DFT results

HSE06 gives a (0001)-oriented film of CoMn3 (roughly 8 Å in thickness, outermost Co sites occupied by Ir) a calculated E_gap of 0.00 eV. HSE06 predicts that a rubidium hexabromotellurate(101) slab in I4/m (12.4 Å thick film) has a calculated E_gap of 2.98 eV. As measured, bulk Rb2TeBr6 (Fm-3m) has a band gap of 2.19 eV (experimental optical value tabulated in a review). optB88-vdW gives a BiLa2Te(11-20) slab in R-3m (4.6 Å thick film) a calculated E_gap of 0.00 eV. HSE03 predicts that a GaMoO4(110) slab in I41md (4.6 Å thick film) has a calculated E_gap of 0.97 eV. GAM predicts that Al6CuNiPt2 in Cm has a calculated E_gap of 0.00 eV. HSE06 gives an Au2InNi(100) slab in I4/mmm (4.0 Å thick film) a calculated E_gap of 0.00 eV. HSE06 predicts that a NiP2Si(11-20) slab in P3m1 (8.6 Å thick film) has a calculated E_gap of 0.00 eV. HSEsol gives a MgS2SeZn2(010) slab in Imm2 (11.8 Å thick film) a calculated E_gap of 3.17 eV. HSE06 predicts that a Br6LiRb2Rh(11-20) slab in P-3m1 (14.5 Å thick film) has a calculated E_gap of 2.85 eV. HSE06 gives LaY2In6 in P6/mmm a calculated E_gap of 0.00 eV. PBEsol+DMFT gives Ag6CrMoS8 in Amm2 a calculated E_gap of 0.00 eV. r2SCAN gives Al6CoFe2Ru3 in Amm2 a calculated E_gap of 0.00 eV. HSEsol predicts that Ni2RuW in P4/mmm has a calculated E_gap of 0.00 eV. HSE06 predicts that Co3Fe3Hf4Mn2 in P-1 has a calculated E_gap of 0.00 eV. r2SCAN gives the (001) surface of LaIn3Bi2 in C2/c (9.2 Å film) a calculated E_gap of 0.00 eV. PBEsol gives Cd2Cs2Po2S in C2/m a calculated E_gap of 1.03 eV.